DFT results

| Compound | Space group | Case | Theory | Remark | Result | lab value |
|---|---|---|---|---|---|---|
| Ba2Cu2CoO2Se2 | I4/mmm, no. 139 | - | r2SCAN | doubtful | K_0 71 GPa | - |
| MnCo2Al | Fm-3m, no. 225 | - | TM | - | heat of formation -0.40 eV per atom | MnCo2Al (alloy, Pm-3m): formation enthalpy = -110.4 kJ/mol (298 K, high-temperature direct synthesis calorimetry) |
| MgCdZn5Se7 | R3m, no. 160 | - | MACE-MPA-0 (machine-learned potential) | - | atomic volume 25.1 Å3/atom | - |
| PbN3Cl | P21/m | +2.4% uniaxial strain along [001] | PBEsol | - | softest optical mode frequency at q = 0 (negative if unstable) 33.01 cm-1; average electronic part of the relative permittivity 5.445; n_∞ (orientational average) 2.333 | - |
| MgSc2Co2 | Immm, no. 71 | P = 1.5 GPa | PBEsol | - | softest optical mode frequency at q = 0 (negative if unstable) 129.0 cm-1 | - |
| VWNbRu | F-43m | - | PET-OMAD-S (machine-learned potential) | without LO-TO splitting | top zone-centre optical mode 253 cm-1 | - |
| Ag3Au3H4F2 | Cm | - | PBEsol | - | calculated min. direct gap 0.883 eV | - |
| RbLiMgCl4 | I4mm, no. 107 | - | PET-OMat-S (machine-learned potential) | - | atomic volume 28.5 Å3/atom | - |
| AgCuPS4 | I-4 | - | r2SCAN | - | atomic volume 21.6 Å3/atom | - |
| Lu2S3 | P21/m, no. 11 | - | vdW-DF2 | - | atomic volume 26.0 Å3/atom | - |
| CdHgSTe | Pmm2, no. 25 | under biaxial strain of +1.6% in the (001) plane | HSE06 | - | calculated min. direct gap 0.356 eV | - |
| Ti5Ta | P-62m, no. 189 | - | EAM (force field) | doubtful: the cell is unstable against strain in DFT | elastic stiffness constant C44 32.80 GPa; Poisson's ratio from the Hill-averaged bulk and shear moduli 0.368; longitudinal wave velocity of the polycrystalline aggregate 4.818 km s⁻¹; isotropic aggregate V_S 2.203 km s⁻¹; elastic Debye temperature θ_D 283.2 K | - |
| CaSrSTe | R3m, no. 160 | - | r2SCAN | - | atomic volume 29.9 Å3/atom | - |
| Cd3Hg2SeTe4 | I-4m2, no. 119 | - | PET-OMat-S+D3(BJ) (machine-learned potential) | - | modulus of rigidity (Hill average) 11.71 GPa; Hill Young's modulus E_H 32.03 GPa; elastic stiffness constant C11 61.71 GPa; elastic stiffness constant C12 24.21 GPa; elastic stiffness constant C13 36.05 GPa; elastic stiffness constant C33 48.45 GPa | - |
| RhNi2Ag3 | P4/mmm, no. 123 | - | HISS | - | calculated energy gap 0.00 eV | - |
| Hf3S4Te2 | C2/m, no. 12 | +2% biaxial (100) strain at constant perpendicular cell length | mBEEF | - | density of states within about 0.2 eV of the Fermi energy 0.072 states/eV per atom | - |
| N4IBr3Cl4 | P-1, no. 2 | - | r2SCAN+D3(BJ) | - | ρ 2.739 g/cm^3; mean distance to the closest neighbouring atom 1.978 angstrom; a-axis lattice constant 7.561 angstrom; unit-cell edge length b 7.594 angstrom; unit-cell edge length c 7.839 angstrom; average distance between Br and its 2 nearest neighbours 2.400 angstrom | - |
| Au2CdSiSe2STe | Cm | - | HSE06 | - | average distance between S and its 3 nearest neighbours 2.317 angstrom; average distance between Se and its 3 nearest neighbours 2.485 angstrom | - |
| Sr2TiRuO6 | I4/m, no. 87 | - | PBEsol | - | atomic volume 11.8 Å3/atom | - |
| GaPSSe3 | P1, no. 1 | under biaxial strain of +1.5% in the (001) plane | r2SCAN | - | a-axis lattice constant 5.854 angstrom; unit-cell edge length b 5.949 angstrom; unit-cell edge length c 6.097 angstrom; ρ 3.904 g/cm^3; mean distance to the closest neighbouring atom 2.181 angstrom; smallest first-neighbour distance of selenium 2.216 angstrom | - |
| Ga4NSb3 | Pmm2 | - | HSEsol | - | density of states within about 0.2 eV of the Fermi energy 0.062 states/eV per atom | - |
| B2NP | R3m, no. 160 | - | GW (G0W0@HSE06) | - | calculated energy gap 1.39 eV | - |
| TiMoNi | Fmmm | - | r2SCAN | - | ρ 7.907 g/cm^3; mean distance to the closest neighbouring atom 2.471 angstrom; a-axis lattice constant 4.767 angstrom; unit-cell edge length b 8.259 angstrom; unit-cell edge length c 8.640 angstrom; mean Mo-site bond distance (CN = 15) 2.902 angstrom | - |
| BaSrTa4O12 | P2/m, no. 10 | - | r2SCAN | - | harmonic mean of the directional hole effective masses 1.764 mₑ; maximum zone-centre phonon frequency ω_max of the modelled cell 848.0 cm-1 | - |
| ZnCdHg2Te4 | P-42m, no. 111 | - | PBEsol | doubtful | κ_L along the c axis at 300 K 1.552 W/(m K) | - |
| NaPS2 | C2/c, no. 15 | in the unit cell of NaAsS2 | r2SCAN | - | calculated energy gap 0.92 eV | - |
| RbAu3Si | R3m, no. 160 | - | rSCAN | doubtful: the gap is so narrow that the bands may be inverted | m_e* 0.27 mₑ | - |
| Sr2SnTe3 | Immm, no. 71 | - | PET-OMAD-S (machine-learned potential) | - | atomic volume 34.6 Å3/atom | - |
| Ga4BAs5 | I-4m2, no. 119 | - | GFN1-xTB (tight binding) | without LO-TO splitting | top zone-centre optical mode 512 cm-1 | - |
| MgPt2Ni | C2/m, no. 12 | - | PBEsol | - | magnetic moment per atom 0.16 Bohr magnetons per atom | - |
| Ti4V2CN | P-3m1, no. 164 | - | PBEsol+DMFT | - | max. long-lived d moment (PM state) 0.900 μB; largest instantaneous d-shell moment m_inst 2.228 μB; mass enhancement m*/m 1.546 | - |
| awaruite (Ni3Fe) | - | - | r2SCAN | - | softest optical mode frequency at q = 0 (negative if unstable) 215.5 cm-1 | - |